According to HSE06, the (110) surface of half-Heusler ScPdSb (F-43m) (4.4 Å film) has a theoretical direct band gap of 0.874 eV.

According to PBEsol, alpha-cristobalite GeO2 (001) (14.4 Å thick film) has a theoretical direct band gap of 2.107 eV. When bulk GeO2 (rutile, P42/mnm) is measured, the band gap is 4.68 eV.

According to PBEsol, tetragonal CdSiBi2 (110) (I-42d) (4.6 Å thick film) has a theoretical direct band gap of 0.446 eV.

At the PBEsol level, tetragonal KCdSb (100) (P4/nmm) (9.6 Å thick film) shows a theoretical direct band gap of 0.425 eV.

At the GLLB-SC level, a sheet of orthorhombic SnO (Pmn21) (3 monolayers) shows a theoretical direct band gap of 3.350 eV. In experiments on bulk SnO (P4/nmm), the smallest direct gap is 2.5 eV.

According to HSE06@PBE, orthorhombic ordered Ga0.8Al0.2P (Imm2) has a theoretical direct band gap of 2.387 eV.

At the HSE06@PBE level, a sheet of monoclinic ordered WS0.25Se1.75 (Cm) (2 monolayers) shows a theoretical direct band gap of 1.835 eV.

At the HSEsol level, the (11-20) surface of CdZnSeTe (P3m1) (8.5 Å film) shows a theoretical direct band gap of 2.383 eV.

According to PBE0@PBE, a sheet of alpha-GeS (2 monolayers) has a theoretical direct band gap of 2.798 eV. In the lab, bulk GeS (Pnma) shows a smallest direct gap of 1.59 eV (single crystal, 295 K, photoreflectance).

According to HSE06@PBE, trigonal InGa5As6 (P31m) has a theoretical direct band gap of 0.951 eV.

According to HSE06@PBE, monoclinic In2Al2PAs3 (010) (Cm) (4.1 Å thick film) has a theoretical direct band gap of 2.648 eV.

At the LDA level, a (101) film of BaZn2As2 (slab thickness of about 12 Å, surface indexed in the ordered cell) shows a theoretical direct band gap of 0.400 eV.

At the HSEsol level, orthorhombic ordered Cd0.5Hg0.5Te (100) (Pmn21) (4.6 Å thick film) shows a theoretical direct band gap of 2.601 eV.

At the PBEsol level, Mg4CdS5 (I-4m2) shows a theoretical direct band gap of 2.597 eV.

According to HSE06@PBE, a sheet of Sn3S2Se4 (Cm) (2 layers) has a theoretical direct band gap of 1.356 eV.

At the HSE06@PBE level, hexagonal Y2O2S (11-20) (P-3m1) (7.5 Å thick film) shows a theoretical direct band gap of 3.860 eV.

At the rVV10 level, a sheet of MgSn5O6 (Pmm2) (2 layers) shows a theoretical direct band gap of 1.733 eV.

At the r²SCAN level, the (100) surface of perovskite NaSbO3 (Pnma) (11.0 Å film) shows a theoretical direct band gap of 1.486 eV. Experimentally, bulk NaSbO3 (ilmenite, R-3) has a band gap of 3.6 eV.

According to HSE06@PBE, a (0001)-oriented surface of lonsdaleite (C) (P63/mmc) (hydrogen-terminated film, 10.4 Å thick) has a theoretical direct band gap of 3.121 eV. In experiments on bulk C (diamond, Fd-3m), the smallest direct gap is 7.4 eV (298 K).

According to PBE0@PBE, tetragonal Na3Cl2Br (110) (I4/mmm) (5.7 Å thick film) has a theoretical direct band gap of 6.762 eV.

According to PBE, tetragonal HfSi4C5 (I-4) has a theoretical direct band gap of 1.992 eV.

At the HSE06@PBE level, rhombohedral AlBN2 (11-20) (R3m) (4.3 Å thick film) shows a theoretical direct band gap of 2.416 eV.

According to r2SCAN+D3(BJ), orthorhombic Cd3SeS2 (100) (Imm2) (8.4 Å thick film) has a theoretical direct band gap of 1.990 eV.

According to HSE03, monoclinic ordered GeS0.5Te0.5 (010) (Cm) (17.9 Å thick film) (remark: doubtful: the cells may differ in a second way, such as a distortion that only some of them made, so their differences needn't come from the stated change) has a theoretical direct band gap of 0.806 eV.